hexagonal MnTe (manganese telluride) (space group #194) by PBEsol → mean atomic volume 21.1 A^3/atom [observed: MnTe (Fm-3m): volume = 26.73 Å³/atom (diffraction)]
Pt2PdNiSi4 (space group Pm), +1.5% biaxial strain in the (001) plane by PBEsol → mean atomic volume 14.3 A^3/atom
monoclinic MoWS2Se2 (space group #8), +2.4% uniaxial strain along [001] by PBE+D3(BJ) → mean atomic volume 18.8 A^3/atom
orthorhombic Ti6TaZrSi8 (space group #25) by SevenNet-l3i5 (machine-learned potential) → mean atomic volume 15.4 A^3/atom
orthorhombic VGaPb2O6 (space group #25) by PBEsol → mean atomic volume 13.1 A^3/atom
orthorhombic MnCrO4 (space group #65), at 5 GPa by PBEsol → mean atomic volume 9.0 A^3/atom [observed: MnCrO4 (Cmcm) at ambient pressure: volume = 12.84 Å³/atom (298 K, diffraction)]
hexagonal SnS (tin monosulfide) (space group #187) by r2SCAN → mean atomic volume 24.3 A^3/atom [observed: SnS (Pnma): volume = 24.54 Å³/atom (diffraction)]
tetragonal TiHfBa2O6 (space group #123), at 1.5 GPa by PET-OMat-S+D3(BJ) (machine-learned potential) → mean atomic volume 13.6 A^3/atom
rhombohedral NaBiO3 (sodium bismuthate) (space group #167) by LDA → mean atomic volume 13.1 A^3/atom [observed: NaBiO3 (R-3): volume = 14.31 Å³/atom (diffraction)]
WP (space group P63mc) by PBE → mean atomic volume 16.3 A^3/atom [observed: WP (Pnma): volume = 14.39 Å³/atom (diffraction)]
hexagonal Al6CuIr (space group #187), at 2.5 GPa by PBE → mean atomic volume 15.3 A^3/atom
orthorhombic In3PSb2 (space group #44), +0.75% uniaxial strain along [100] by revPBE → mean atomic volume 33.4 A^3/atom
marcasite FeS2 (space group Pnnm), +1.5% biaxial strain in the (001) plane by PBE → mean atomic volume 13.9 A^3/atom [observed: unstrained FeS2 (Pnnm): volume = 13.61 Å³/atom (diffraction)]
rhombohedral SnCdS2 (space group #160), +1.5% uniaxial strain along [1-100] by LDA → mean atomic volume 25.4 A^3/atom
orthorhombic PbIn2P2 (space group #63), -0.8% uniaxial strain along [100] by PBE → mean atomic volume 26.2 A^3/atom
tetragonal SnMg2SiN4 (space group #82), +3% biaxial strain in the (100) plane by PBEsol → mean atomic volume 12.5 A^3/atom